DFT results

r²SCAN run on Zr2CH [P3m1] finished: formation energy per atom = -0.82 eV per atom
PBE run on K2Mn2S3 (potassium manganese sulfide) [P2_1/m] finished: formation energy per atom = -0.97 eV per atom
r²SCAN run on intermetallic LaRh2Ga3 [P6/mmm] finished: formation energy per atom = -0.76 eV per atom
r²SCAN+rVV10 run on Ba2BiRhN2 (barium bismuth rhodium nitride) [P4/mmm] finished: formation energy per atom = -0.59 eV per atom
r²SCAN+rVV10 run on RuCl2F2 [Cmmm] finished: formation energy per atom = -1.41 eV per atom
HSE06 run on Be5BCN3 [P-6m2] finished: formation energy per atom = -0.88 eV per atom
r²SCAN+U run on CdMn3O4 [Pm-3m] finished: formation energy per atom = -1.77 eV per atom
r²SCAN+rVV10 run on LaSbOTe2 [R-3m] finished: formation energy per atom = -1.65 eV per atom
r²SCAN+rVV10 run on Cu2AsS6 [Pnnm] finished: formation energy per atom = -0.09 eV per atom
r²SCAN run on Ti2NbSi6 (titanium niobium silicide) [Fddd] finished: formation energy per atom = -0.53 eV per atom
r²SCAN run on Sr2LaSiCl3 [P4/mmm] finished: formation energy per atom = -1.96 eV per atom
r²SCAN run on CuPdPtS3 (copper palladium platinum sulfide) [P-4m2] finished: formation energy per atom = -0.42 eV per atom
r²SCAN+rVV10 run on K4CdZnS4 (potassium cadmium zinc sulfide) [I-4] finished: formation energy per atom = -1.17 eV per atom
r²SCAN run on intermetallic Na2Au6Zn11 [R-3m] finished: formation energy per atom = -0.22 eV per atom
r²SCAN run on MoNiAs (molybdenum nickel arsenide) [P-62m] finished: formation energy per atom = -0.20 eV per atom
r²SCAN run on intermetallic Ca2Ag3Pb [P-6m2] finished: formation energy per atom = -0.35 eV per atom
r²SCAN+D4 run on W3Te2Br2 [P-1] finished: formation energy per atom = -0.17 eV per atom
HSE06 run on CsK3F4 [I-43m] finished: formation energy per atom = -2.75 eV per atom
r²SCAN run on C16 Zr2Ni [I4/mcm] finished: formation energy per atom = -0.30 eV per atom; vs observed: formation enthalpy = -112 kJ/mol (powder, calorimetry)
r²SCAN run on NaCoO2 (sodium cobalt oxide) [Fd-3m] finished: formation energy per atom = -1.55 eV per atom
r²SCAN run on LaEu2UN4 (lanthanum europium uranium nitride) [Fmm2] finished: formation energy per atom = -1.49 eV per atom
HSEsol run on AgBiTe2 (silver bismuth telluride) [P3_221] finished: formation energy per atom = -0.20 eV per atom
r²SCAN run on Sr2ScMoO6 [I4/m] finished: formation energy per atom = -3.10 eV per atom
PBEsol run on K2Mn3S4 (potassium manganese sulfide) [C222] finished: formation energy per atom = -0.89 eV per atom
r²SCAN+rVV10 run on Rb2CuBeBr6 (rubidium copper beryllium bromide) [P2_1/m] finished: formation energy per atom = -1.29 eV per atom
r²SCAN run on CaLa3Co3C3 (calcium lanthanum cobalt carbide) [Pmmm] finished: formation energy per atom = -0.12 eV per atom
r²SCAN run on Sc2Rh5ZnB2 [P4/mmm] finished: formation energy per atom = -0.69 eV per atom
PBE run on Rb3Yb2H7 (rubidium ytterbium hydride) [I4/mmm] finished: formation energy per atom = -0.30 eV per atom
HSEsol run on CsRbNaSb (cesium rubidium sodium antimonide) [P-3m1] finished: formation energy per atom = -0.48 eV per atom
r²SCAN run on Cs2Cr3ThO12 (cesium chromium thorium oxide) [R32] finished: formation energy per atom = -2.32 eV per atom
r²SCAN run on Pd3In2 [Pnma] finished: formation energy per atom = -0.56 eV per atom
r²SCAN run on LuBiF6 (lutetium bismuth fluoride) [P-6m2] finished: formation energy per atom = -3.41 eV per atom